LDA run on ZrPtS4 (space group C2/m) finished: directionally averaged hole effective mass (harmonic mean) = 0.561 m_e
r2SCAN run on Li₃PO₄ (space group Pnma, no. 62) (remark: doubtful) finished: directionally averaged hole effective mass (harmonic mean) = 3.915 m_e
PBE+rVV10L run on WMoSe2Te2 (space group P-6m2), +1.5% uniaxial strain along [1-100] (remark: doubtful) finished: directionally averaged hole effective mass (harmonic mean) = 0.876 m_e
LDA run on Zr₃Ag₂La₂O₁₀ (space group I4/mmm, no. 139) (remark: doubtful) finished: directionally averaged hole effective mass (harmonic mean) = 2.116 m_e
LDA run on InGaS2 (space group P-6m2) finished: directionally averaged hole effective mass (harmonic mean) = 0.304 m_e, Voigt–Reuss–Hill shear modulus = 20.33 GPa, E_Hill = 51.48 GPa, c11 = 99.58 GPa, c12 = 30.34 GPa
LDA run on WMo3O8 (space group P-6m2), +2% uniaxial strain along [1-100], other dimensions held (remark: doubtful: the gap is so narrow that the bands may be inverted) finished: directionally averaged hole effective mass (harmonic mean) = 0.529 m_e
PBE run on α-PbCsBr₃, under biaxial strain of +1.5% in the (001) plane finished: directionally averaged hole effective mass (harmonic mean) = 0.189 m_e, mean in-plane stress σ∥ (positive = tensile) = 0.646 GPa; vs measured: unstrained PbCsBr3 (Pnma): hole mass 0.24 m_e (single crystal, angle-resolved photoelectron spectroscopy)
WC run on TiNiSi (space group F-43m) finished: directionally averaged hole effective mass (harmonic mean) = 1.155 m_e
r2SCAN run on Ta₂LiKO₆ (space group Cmmm, no. 65) (remark: doubtful) finished: directionally averaged hole effective mass (harmonic mean) = 1.548 m_e
r2SCAN run on SnCdMgGeO₆ (space group R3, no. 146) finished: directionally averaged hole effective mass (harmonic mean) = 1.956 m_e
rSCAN run on CdF₂, two-dimensional crystal finished: directionally averaged hole effective mass (harmonic mean) = 1.741 m_e
PBEsol run on TiMgN₂ (space group P3m1, no. 156), 12 GPa finished: directionally averaged hole effective mass (harmonic mean) = 0.587 m_e
PBE run on PAsO₄ (space group Cmcm, no. 63) finished: directionally averaged hole effective mass (harmonic mean) = 0.576 m_e, Voigt–Reuss–Hill shear modulus = 45.39 GPa, E_Hill = 114.1 GPa
PBEsol run on ZnSiO₃ (space group Imm2, no. 44), uniaxial [100] strain of +2.4%, laterally clamped finished: directionally averaged hole effective mass (harmonic mean) = 0.965 m_e, strain energy = 6.420 meV per atom, uniaxial normal stress (compression negative) = 10.02 GPa
LDA run on Al₄InAs₄Sb (space group Imm2, no. 44), +2.4% [100] uniaxial strain finished: directionally averaged hole effective mass (harmonic mean) = 0.179 m_e, strain energy = 3.985 meV per atom, uniaxial normal stress (compression negative) = 2.160 GPa
r2SCAN run on ScAlN2 (space group R-3m), +3% uniaxial strain along [11-20] finished: directionally averaged hole effective mass (harmonic mean) = 0.480 m_e, strain energy = 10.56 meV per atom, uniaxial normal stress (compression negative) = 11.04 GPa
PBEsol run on AlGaAsP (space group Pm, no. 6), -1.5% [010] uniaxial strain finished: directionally averaged hole effective mass (harmonic mean) = 0.216 m_e, strain energy = 1.917 meV per atom, uniaxial normal stress (compression negative) = -1.860 GPa
PBE+D3(BJ) run on PtSnS₄ (space group P2/m, no. 10), under biaxial strain of -1% in the (001) plane finished: directionally averaged hole effective mass (harmonic mean) = 0.469 m_e, strain energy = 1.479 meV per atom, mean in-plane stress σ∥ (positive = tensile) = -1.115 GPa
PBE run on InScAl₂N₄ (space group R3m, no. 160) finished: directionally averaged hole effective mass (harmonic mean) = 0.695 m_e
PBE run on Cs₄ClBr₃ (space group Cmmm, no. 65) (remark: doubtful) finished: directionally averaged hole effective mass (harmonic mean) = 1.585 m_e
LDA run on Mg₂RbCsBr₆ (space group P6̄m2, no. 187) finished: directionally averaged hole effective mass (harmonic mean) = 1.033 m_e
GLLB-SC run on GeSiO₄ (space group Cmmm, no. 65), +1% [100] uniaxial strain finished: directionally averaged hole effective mass (harmonic mean) = 1.234 m_e
optB88-vdW run on Mo₂STe₃ (space group Imm2, no. 44), under biaxial strain of +1% in the (010) plane, other dimensions fixed (remark: doubtful: the gap is so narrow that the bands may be inverted) finished: directionally averaged hole effective mass (harmonic mean) = 0.976 m_e
LDA run on Ga2SeS, sheet, -1% biaxial strain in its plane (remark: doubtful) finished: directionally averaged hole effective mass (harmonic mean) = 0.253 m_e